First-principles data

CdI2, sheet, two layers, parallel, I over Cd
functional: DFT (LDA)
bilayer binding energy: 0.147 J/m^2

Co2AgCuSn4 (P2/m)
functional: DFT-PBEsol
near-Fermi-level density of states (DOS, window half-width ≈ 0.4 eV): 0.629 states/eV per atom

FeBr2, 2D slab, bilayer, 0° twist, Br over deeper-lying Br
functional: r²SCAN+rVV10
net magnetic moment μ: 1.33 Bohr magnetons per atom

ordered WS0.5Se1.5 (P3m1)
functional: RPBE
average electron effective mass: 0.48 m₀

CsKNa2Au4 (Pmmm), (1+1) SL
functional: WC
calculated electronic band gap: 0.00 eV

BiSbS3, 2D slab, 2L, parallel, top-layer S over bottom-layer Bi
functional: PBE+D3(BJ)
calculated electronic band gap: 0.69 eV

GaAlAsP (Pc), 2 + 2 superlattice
functional: GLLB-SC
average electron effective mass: 0.14 m₀

LaGe2 (P6/mmm)
functional: PW91
near-Fermi-level density of states (DOS, window half-width ≈ 0.4 eV): 0.561 states/eV per atom

MnP-type PdGe
functional: PET-OMAD-S (machine-learned potential)
heat of formation: -0.52 eV/atom

Pb2Sn2S2TeSe (Pm), (3+3) SL
functional: PET-OMat-S (machine-learned potential)
average volume per atom: 28.9 Å³ per atom

SbGaSe2S, 2D slab, bilayer, 0° twist, Se atop Se
functional: HSEsol
remark: doubtful
E_vac − E_VBM: 5.61 eV

ZrTiSiGe (Pm)
functional: PET-OMAD-S (machine-learned potential)
average volume per atom: 16.4 Å³ per atom

LiAsSe2 (Cm)
functional: MS2
remark: doubtful: it includes the strain energy of another functional's geometry
heat of formation: -0.59 eV/atom

Sb2SeTe2, 2D slab
functional: PBE+D3(BJ)
remark: doubtful
E_vac − E_VBM: 5.42 eV

Ge2NbSiC2Sn2 (P3m1), (1+1) SL
functional: DFT-PBEsol
heat of formation: 0.56 eV/atom

Ti2Sn (P63/mmc)
functional: MACE-MPA-0 (machine-learned potential)
heat of formation: -0.34 eV/atom

MgZnCd2Te4 (P-4m2), (1+1) SL
functional: DFT-PBEsol
heat of formation: -0.48 eV/atom

HfTiCN (P3m1)
functional: vdW-DF-cx
heat of formation: -1.41 eV/atom

SnSeTe, 2D slab, bilayer, 180° twist, Te on top of Sn
functional: DFT-PBE
remark: doubtful
vacuum work function: 5.56 eV

TiRu2Al (P4/mmm)
functional: DFT-PBE
average volume per atom: 14.1 Å³ per atom

HfZrTi2N2 (Pm), (1+1) SL
functional: vdW-DF-cx
average volume per atom: 13.9 Å³ per atom

TaVCN (Pmn21), 1 + 1 superlattice
functional: PET-OMat-S (machine-learned potential)
bulk modulus K: 301 GPa

TiCrN2 (P4/nmm), (4+4) SL
functional: DFT-PBEsol
remark: not the ground state
heat of formation: -1.20 eV/atom

InTe, 2D slab
functional: HSE03
calculated electronic band gap: 2.13 eV

SrH2 (Fm-3m)
functional: PET-OMat-S+D3(BJ) (machine-learned potential)
polycrystalline P-wave velocity: 4.935 km/s
S-wave velocity of the polycrystalline material: 3.063 km/s
elastic-constant Debye temperature TD: 396.6 K

WSeTe, sheet, two layers, turned 180°, Se over Te
functional: r²SCAN+rVV10
calculated direct gap Eg,dir: 0.733 eV

CdCl2, 2D slab, 2L, parallel, top-layer Cl over bottom-layer Cd
functional: HSE03
calculated electronic band gap: 4.93 eV

HfBiZn (P4/mmm), (1+1) SL
functional: PET-OMat-S (machine-learned potential)
remark: doubtful: it relaxed to a cell whose proportions differ from the given one's by over 8%
modulus of rigidity (Hill average): 14.21 GPa
E_Hill: 38.26 GPa
Poisson's ratio from the Hill-averaged bulk and shear moduli: 0.346
polycrystalline P-wave velocity: 2.394 km/s
S-wave velocity of the polycrystalline material: 1.161 km/s
elastic-constant Debye temperature TD: 135.1 K

In3Ga3P5As (Cm), (2+2) SL
functional: DFT-PBEsol
average volume per atom: 23.1 Å³ per atom

AgCu2In (P4/mmm)
functional: DFT-r2SCAN
average volume per atom: 15.3 Å³ per atom

TaC (P-62m)
functional: DFT-r2SCAN
calculated density: 13.17 g/cm³
average nearest-neighbor distance ⟨dNN⟩: 2.164 Å
unit-cell parameter a: 5.300 Å
unit-cell edge length c: 3.001 Å
mean bond length at the C site for 5-fold coordination: 2.190 Å
measured: TaC (cubic, Fm-3m): density 14.5 g/cm³ (293 K)

ordered In0.5Al0.5P (P-4m2)
functional: DFT-PBE
calculated electronic band gap: 1.57 eV
measured: In0.5Al0.5P (zincblende random alloy, F-43m): smallest direct gap 2.6 eV (film, low-temperature optical absorption)